Calculated properties

[DFT-HSE06] CuMnNi2 [C2/c] (remark: not the ground state): magnetization M = 1.4 μ_B/atom
[MS-PBEl] rutile niobium(IV) oxide, P = 2.5 GPa: electronic density of states near the Fermi level (within about 0.2 eV) = 0.453 states/eV per atom
[SevenNet-l3i5 (machine-learned potential)] AlAg4Y [F-43m]: lowest zone-centre optic mode frequency (negative when imaginary) = -40.82 cm⁻¹
[DFT-r2SCAN] BiNaSTe [R3m]: lowest zone-centre optic mode frequency (negative when imaginary) = 67.45 cm⁻¹
[r2SCAN+D3(BJ)-ATM+SOC] copper aluminum telluride [Pm]: ΔEf = -0.3 eV per atom
[DFT-HSE06] defect chalcopyrite magnesium gallium selenide: electron effective mass = 0.20 m_e
[DFT-HSE06] TaBiBa2O6 [R-3]: calculated energy band gap = 3.6 eV [expt.: TaBiBa2O6 (R-3): band gap = 3.2 eV (film, 40 nm, optical absorption)]
[SCAN] Al2Ca2Se5 [P-3m1]: calculated energy band gap = 1.3 eV